First-principles data

Ga3Al3N4Sb2 (space group P3m1); r2SCAN-L; index of refraction n for 193 nm light 1.446
CaCdNb4O12 (space group C2/m), -1.5% uniaxial strain along [010]; DFT-HSE06; computed minimum direct band gap 4.898 eV; elastic strain energy 1.806 meV atom⁻¹; stress along the uniaxial loading direction (positive for tension) -2.833 GPa
LaPbO2Br (space group I4mm, No. 107); DFT-PBEsol; computed minimum direct band gap 3.081 eV
Ni4CuSn2Sb (space group I4/mmm, No. 139); DFT-PBEsol (remark: without LO-TO splitting); highest optical phonon frequency at Γ 240 1/cm
CrFe2Ru (space group I4/mmm, No. 139); PBEsol+DMFT; computed energy band gap 0.00 eV
CrZr2NbN4 (space group C2/m, No. 12); MACE-MPA-0 (machine-learned potential); V/N 11.1 Å^3/atom
KGaBr6 (space group P1, No. 1), -3% uniaxial strain along [001], other dimensions held; DFT-HSE06; computed minimum direct band gap 3.417 eV
LiAg2TaSe4 (space group I-4, No. 82); SG4; hole conductivity effective mass (directional harmonic mean) 0.791 m_0
HfZr3Mo2Si4 (space group Amm2); rMS-RPBEl; density of electronic states g(E) within roughly 0.2 eV on either side of the Fermi level 0.345 states/eV per atom
ordered Mg0.25Zn0.75Pd (space group P4/mmm, No. 123); optB86b-vdW; V/N 14.4 Å^3/atom
MnIr4CuAl2 (space group P4/mmm); DFT-r2SCAN; E_f -0.61 eV/atom
NaCl-type CdSe, +0.75% uniaxial strain along [001]; DFT-HSE06 (remark: doubtful); computed energy band gap 0.34 eV; vs lab value: unstrained CdSe (phase not stated): band gap = 1.8 eV (300 K, direct; wurtzite or zinc blende not distinguished)
Au4CoSn2S7 (space group C2, No. 5); MACE-MPA-0 (machine-learned potential) (remark: not the ground state); E_f -0.16 eV/atom
Ca4Mn4P4CN3 (space group I4mm); DFT-PBEsol; net magnetic moment μ 0.28 μB per atom
wurtzite AlAs (space group P63mc), +1% uniaxial strain along [0001]; PBEsol+D3; computed energy band gap 1.65 eV; vs lab value: unstrained AlAs (F-43m): band gap = 2.16 eV
LaTiNi2Ge2 (space group P-3m1, No. 164); WC; computed energy band gap 0.00 eV